* intermetallic CoAg in P6̄m2, No. 187: PET-OMat-S (machine-learned potential) VRH shear modulus G 43.00 GPa, Young's modulus E in the Hill approximation 115.8 GPa, elastic stiffness c11 205.8 GPa, elastic stiffness c12 119.4 GPa, elastic stiffness c13 69.95 GPa, elastic stiffness c33 202.9 GPa
* ordered CdSe₀.₅S₀.₅ in P4̄m2, No. 115: DFT (LDA) VRH shear modulus G 17.27 GPa, Young's modulus E in the Hill approximation 47.28 GPa, energy of mixing ΔE_mix (reference states: CdS and CdSe, both in space group F4̄3m) 5.090 meV atom⁻¹
* intermetallic FeNi₂LiAl₂ in Pm, No. 6: MACE-MPA-0 (machine-learned potential) VRH shear modulus G 50.03 GPa, Young's modulus E in the Hill approximation 130.0 GPa, highest Γ-point phonon frequency of the simulation cell 467.0 cm-1
* Zn₄SnSiO₈ in F4̄3m, No. 216: MACE-MPA-0+D3(BJ) (machine-learned potential) VRH shear modulus G 46.84 GPa, Young's modulus E in the Hill approximation 128.6 GPa, elastic stiffness c11 206.1 GPa, elastic stiffness c12 149.3 GPa, elastic stiffness c44 65.53 GPa, highest Γ-point phonon frequency of the simulation cell 728.3 cm-1
* Ga₂Al₃PSb₄ in R3m, No. 160: PET-OMat-S (machine-learned potential) VRH shear modulus G 30.28 GPa, Young's modulus E in the Hill approximation 75.99 GPa, elastic stiffness c11 95.74 GPa, elastic stiffness c12 31.33 GPa, elastic stiffness c13 26.14 GPa, elastic stiffness c33 105.9 GPa
* Hf2GeSiO8 in I-4: SevenNet-l3i5+D3(BJ) (machine-learned potential) VRH shear modulus G 93.32 GPa, Young's modulus E in the Hill approximation 247.3 GPa, elastic stiffness c11 391.9 GPa, elastic stiffness c12 189.3 GPa, elastic stiffness c13 156.4 GPa, elastic stiffness c33 341.8 GPa
* bismuth telluride (Bi₂Te₃) in R3̄m, No. 166: PBE+D3(BJ) VRH shear modulus G 23.01 GPa, Young's modulus E in the Hill approximation 57.37 GPa, elastic stiffness c11 75.27 GPa, elastic stiffness c12 18.59 GPa, elastic stiffness c13 27.12 GPa, elastic stiffness c33 47.66 GPa; vs experiment: shear modulus = 18 GPa (polycrystal, 300 K, resonant ultrasound), Young's modulus = 32 GPa, C11 = 68.5 GPa (280 K, ultrasound), C12 = 21.77 GPa (single crystal, 300 K), C13 = 27.04 GPa (single crystal, 300 K), C33 = 47.68 GPa (single crystal, 300 K, sound velocity)
* Cd4ZnSe5 in I-4m2: SevenNet-0 (machine-learned potential) VRH shear modulus G 14.21 GPa, Young's modulus E in the Hill approximation 38.71 GPa, elastic stiffness c11 70.05 GPa, elastic stiffness c12 29.39 GPa, elastic stiffness c13 40.95 GPa, elastic stiffness c33 59.15 GPa
* Rh2Co2NiPtAl6 in Imm2: PET-OMat-S (machine-learned potential) VRH shear modulus G 44.84 GPa, Young's modulus E in the Hill approximation 123.8 GPa, highest Γ-point phonon frequency of the simulation cell 360.2 cm-1, energy of mixing ΔE_mix (reference states: RhCoNiAl₃ and RhCoPtAl₃, both in space group Immm) 5.316 meV atom⁻¹, Poisson's ratio (Hill) 0.381, polycrystalline P-wave velocity 5.428 km s⁻¹
* aluminum indium gallium arsenide (Al₃InGaAs₅) in Pm, No. 6: PET-OMAD-S+D3(BJ) (machine-learned potential) VRH shear modulus G 32.92 GPa, Young's modulus E in the Hill approximation 85.14 GPa, highest Γ-point phonon frequency of the simulation cell 380.8 cm-1, energy of mixing ΔE_mix (reference states: In₄GaAs₅ and Al₄GaAs₅, both in space group Cm) 4.691 meV atom⁻¹, Poisson's ratio (Hill) 0.293, Vickers hardness (empirical model) 4.972 GPa
* intermetallic Y₂CoAgBi₂ in R3m, No. 160: DFT (PBEsol) VRH shear modulus G 40.83 GPa, Young's modulus E in the Hill approximation 104.6 GPa, elastic stiffness c11 130.0 GPa, elastic stiffness c12 56.66 GPa, elastic stiffness c13 53.16 GPa, elastic stiffness c33 129.5 GPa
* ordered LaMg₀.₅Zn₀.₅ in P4/mmm, No. 123: PET-MAD-S 1.6 (machine-learned potential) VRH shear modulus G 14.23 GPa, Young's modulus E in the Hill approximation 37.59 GPa, energy of mixing ΔE_mix (reference states: LaZn and LaMg, both in space group Pm3̄m) 38.64 meV atom⁻¹, Poisson's ratio (Hill) 0.321, polycrystalline P-wave velocity 3.196 km s⁻¹, polycrystalline shear wave velocity 1.641 km s⁻¹
* ordered CdS₀.₂Se₀.₈ in Imm2, No. 44: PET-OMat-S (machine-learned potential) VRH shear modulus G 15.59 GPa, Young's modulus E in the Hill approximation 42.02 GPa, Poisson's ratio (Hill) 0.348, polycrystalline P-wave velocity 3.586 km s⁻¹, polycrystalline shear wave velocity 1.733 km s⁻¹, Debye temperature ΘD from the average sound velocity 188.5 K
* TaNSe in P4/nmm, No. 129: PET-OMat-S (machine-learned potential) VRH shear modulus G 69.64 GPa, Young's modulus E in the Hill approximation 183.5 GPa, elastic stiffness c11 276.0 GPa, elastic stiffness c12 141.2 GPa, elastic stiffness c13 114.1 GPa, elastic stiffness c33 229.2 GPa
* Ga₆P₂NAs₃ in P31m, No. 157: PET-OMat-S (machine-learned potential) VRH shear modulus G 45.70 GPa, Young's modulus E in the Hill approximation 113.6 GPa, highest Γ-point phonon frequency of the simulation cell 506.4 cm-1, energy of mixing ΔE_mix (reference states: Ga₂PAs and Ga₂NAs, both in space group P3m1) -26.21 meV atom⁻¹
* Hg₃Mg₃Se₅S in P31m, No. 157: MACE-MPA-0 (machine-learned potential) VRH shear modulus G 15.42 GPa, Young's modulus E in the Hill approximation 41.42 GPa, highest Γ-point phonon frequency of the simulation cell 289.2 cm-1, energy of mixing ΔE_mix (reference states: HgMgS₂ and HgMgSe₂, both in space group P3m1) 5.948 meV atom⁻¹
* Ga2Al3P4As in R3m: PET-OMAD-S (machine-learned potential) VRH shear modulus G 42.06 GPa, Young's modulus E in the Hill approximation 106.9 GPa, Poisson's ratio (Hill) 0.271, Vickers hardness (empirical model) 6.351 GPa, polycrystalline P-wave velocity 6.329 km s⁻¹, polycrystalline shear wave velocity 3.546 km s⁻¹
* cesium potassium tin chloride (CsKSnCl₆) in F4̄3m, No. 216: DFT (PBEsol) VRH shear modulus G 6.54 GPa, Young's modulus E in the Hill approximation 16.69 GPa, highest Γ-point phonon frequency of the simulation cell 296.7 cm-1, Poisson's ratio (Hill) 0.276, polycrystalline P-wave velocity 2.575 km s⁻¹, polycrystalline shear wave velocity 1.432 km s⁻¹
* intermetallic AgPt in P4/mmm, No. 123: DFT (PBE) VRH shear modulus G 41.09 GPa, Young's modulus E in the Hill approximation 113.3 GPa, Poisson's ratio (Hill) 0.379, polycrystalline P-wave velocity 3.730 km s⁻¹, polycrystalline shear wave velocity 1.644 km s⁻¹, Debye temperature ΘD from the average sound velocity 216.8 K
* GaAlP2 in P-4m2: DFT (r2SCAN) VRH shear modulus G 54.36 GPa, Young's modulus E in the Hill approximation 135.5 GPa, elastic stiffness c11 171.6 GPa, elastic stiffness c12 31.90 GPa, elastic stiffness c13 63.90 GPa, elastic stiffness c33 139.5 GPa
* ordered Hf₀.₅Zr₀.₅Si in Pmc2₁, No. 26: SevenNet-0 (machine-learned potential) VRH shear modulus G 59.31 GPa, Young's modulus E in the Hill approximation 156.5 GPa
* intermetallic Mg₃La₃Tl₂Ga in P6̄, No. 174: PET-OMat-S (machine-learned potential) VRH shear modulus G 28.65 GPa, Young's modulus E in the Hill approximation 71.15 GPa, highest Γ-point phonon frequency of the simulation cell 219.5 cm-1, energy of mixing ΔE_mix (reference states: MgLaTl and MgLaGa, both in space group P6̄2m) 2.156 meV atom⁻¹
* FePtNi in P3m1: PET-OMat-S (machine-learned potential) VRH shear modulus G 84.62 GPa, Young's modulus E in the Hill approximation 221.8 GPa, elastic stiffness c11 335.9 GPa, elastic stiffness c12 143.8 GPa, elastic stiffness c13 112.4 GPa, elastic stiffness c33 347.2 GPa
* BaSrHfSnO₆ in P2/m, No. 10: SevenNet-0 (machine-learned potential) VRH shear modulus G 84.89 GPa, Young's modulus E in the Hill approximation 214.1 GPa, highest Γ-point phonon frequency of the simulation cell 733.0 cm-1, Poisson's ratio (Hill) 0.261, polycrystalline P-wave velocity 6.063 km s⁻¹, polycrystalline shear wave velocity 3.449 km s⁻¹
* titanium iridium nickel silicide (Ti₂IrNiSi₂) in Pmn2₁, No. 31: MACE-MPA-0 (machine-learned potential) VRH shear modulus G 81.41 GPa, Young's modulus E in the Hill approximation 212.1 GPa, Poisson's ratio (Hill) 0.303, polycrystalline P-wave velocity 6.022 km s⁻¹, polycrystalline shear wave velocity 3.204 km s⁻¹, Debye temperature ΘD from the average sound velocity 441.6 K
* In3Al2GaP2As4 in C2: MACE-MPA-0 (machine-learned potential) VRH shear modulus G 28.32 GPa, Young's modulus E in the Hill approximation 74.32 GPa, highest Γ-point phonon frequency of the simulation cell 376.9 cm-1, energy of mixing ΔE_mix (reference states: In₃Ga₃P₂As₄ and In₃Al₃P₂As₄, both in space group P2) 2.693 meV atom⁻¹, Poisson's ratio (Hill) 0.312, Vickers hardness (empirical model) 4.276 GPa
* cadmium lead selenide (CdPb₃Se₄) in Pm3̄m, No. 221: DFT (PBE) VRH shear modulus G 25.46 GPa, Young's modulus E in the Hill approximation 64.97 GPa, Poisson's ratio (Hill) 0.276, polycrystalline P-wave velocity 3.285 km s⁻¹, polycrystalline shear wave velocity 1.827 km s⁻¹, Debye temperature ΘD from the average sound velocity 198.2 K
* HfWIr2O8 in Pmmm: MACE-MPA-0 (machine-learned potential) VRH shear modulus G 64.39 GPa, Young's modulus E in the Hill approximation 175.9 GPa, highest Γ-point phonon frequency of the simulation cell 737.2 cm-1
* ordered InAs₀.₅Sb₀.₅ in P3m1, No. 156: DFT (PBE) (remark: doubtful: the k-mesh, or the interpolation on it, may be too coarse) VRH shear modulus G 18.75 GPa, Young's modulus E in the Hill approximation 48.86 GPa, elastic stiffness c11 65.92 GPa, elastic stiffness c12 34.59 GPa, Poisson's ratio (Hill) 0.302, polycrystalline P-wave velocity 3.515 km s⁻¹
* yttrium scandium nitride (YSc₂N₃) in Immm, No. 71: DFT (PBE) VRH shear modulus G 136.5 GPa, Young's modulus E in the Hill approximation 327.4 GPa, Poisson's ratio (Hill) 0.199, polycrystalline P-wave velocity 8.667 km s⁻¹, polycrystalline shear wave velocity 5.312 km s⁻¹, Debye temperature ΘD from the average sound velocity 749.5 K
* intermetallic Ag₂CuSn in P2₁/m, No. 11: PET-OMAD-S (machine-learned potential) VRH shear modulus G 27.59 GPa, Young's modulus E in the Hill approximation 75.82 GPa
* Cs2AgInCl6 double perovskite in Fm-3m: PET-OMAD-S (machine-learned potential) VRH shear modulus G 12.15 GPa, Young's modulus E in the Hill approximation 32.34 GPa, elastic stiffness c11 50.03 GPa, elastic stiffness c12 22.70 GPa, elastic stiffness c44 11.24 GPa, Poisson's ratio (Hill) 0.331